Computed values

## CsPbLaF6 (#107)
PBE0 results
calculated least direct gap: 7.21 eV
density: 5.64 g/cm³
energy above competing phases: 22 meV/atom

## CuGeAsS (#160)
HSE06 results
calculated least direct gap: 0.34 eV
calculated band gap with spin-orbit coupling: 0.34 eV
density: 4.97 g/cm³
energy above competing phases: -32 meV/atom

## Cu2HgGeTe2Se2 (#5)
HSE06 results
calculated least direct gap: 0.42 eV
calculated band gap with spin-orbit coupling: 0.31 eV

## SrTiSi2O7 (#63)
HSE06 results
calculated least direct gap: 5.82 eV

## HgCd2Te3 (#44)
HSE06+D3 results
calculated least direct gap: 1.12 eV
density: 6.69 g/cm³
energy above competing phases: 5 meV/atom

## MgNb2O6 (P42/mnm)
HSE06 results
calculated least direct gap: 3.62 eV
observed: MgNb2O6 (Pbcn): optical gap 4.2 eV (single crystal, 15 K, optical absorption edge)

## Lu2Ru2O7 (#227)
HSE06 results
calculated least direct gap: 1.77 eV

## LiSbO3 (#161)
HSE06 results
calculated least direct gap: 3.98 eV
calculated band gap with spin-orbit coupling: 3.88 eV
density: 5.77 g/cm³
energy above competing phases: 27 meV/atom

## BaZnMoF7 (#14)
HSE06 results
calculated least direct gap: 4.47 eV

## BaGa2SiSe6 (#1)
HSEsol results
calculated least direct gap: 3.15 eV
density: 5.00 g/cm³
energy above competing phases: 3 meV/atom
observed: BaGa2SiSe6 (alloy, R3): band gap 2.88 eV; BaGa2SiSe6 (trigonal, R3): density 4.984 g/cm³ (calculated from X-ray cell)

## beta-Li2SO4 (#14)
HSE06 results
calculated least direct gap: 8.12 eV
density: 2.21 g/cm³
energy above competing phases: -158 meV/atom
observed: density 2.22 g/cm³ (monoclinic)

## LuAl3C3 (#61)
HSE06 results
calculated least direct gap: 0.73 eV

## 8H-ZnS
r2SCANh results
calculated least direct gap: 3.39 eV
density: 4.13 g/cm³
energy above competing phases: -619 meV/atom
observed: band gap 3.83 eV (8H); ZnS (phase not stated): density 4.1 g/cm³

## K2Te3 (#36)
HSE06 results
calculated least direct gap: 1.12 eV

## CaGa2N2 (R-3m)
HSE06 results
calculated least direct gap: 2.35 eV

## Ga2GeTe (#122)
HSE06 results
calculated least direct gap: 1.03 eV
calculated band gap with spin-orbit coupling: 0.85 eV

## BeZnGe2As4 (#82)
r2SCAN results
calculated least direct gap: 1.18 eV

## ordered ZnTe0.2Se0.8 (#119)
HSE06 results
calculated least direct gap: 2.13 eV

## Cd4BeIn2Te8 (#119)
HSE06 results
calculated least direct gap: 1.50 eV

## Cs2HfTe3O12 (R-3m)
HSE06 results
calculated least direct gap: 3.86 eV

## Mg2GeO4 (#36)
r2SCAN0 results
calculated least direct gap: 6.96 eV
density: 4.80 g/cm³
energy above competing phases: 122 meV/atom
observed: Mg2GeO4 (olivine, Pnma): density 4.029 g/cm³ (single crystal, 298 K); Mg2GeO4 (spinel, Fd-3m): optical gap 5.1 eV (film, spectroscopic ellipsometry)

## Mg2GaSbO6 (#146)
HSE06 results
calculated least direct gap: 4.71 eV
calculated band gap with spin-orbit coupling: 4.55 eV
density: 5.40 g/cm³
energy above competing phases: 30 meV/atom

## ordered Mg0.75Zn0.25Te (#215)
r2SCAN0 results
calculated least direct gap: 3.76 eV
calculated band gap with spin-orbit coupling: 3.47 eV
density: 4.19 g/cm³
energy above competing phases: 14 meV/atom

## Ce3VO6 (#148)
HSE06 results
calculated least direct gap: 1.42 eV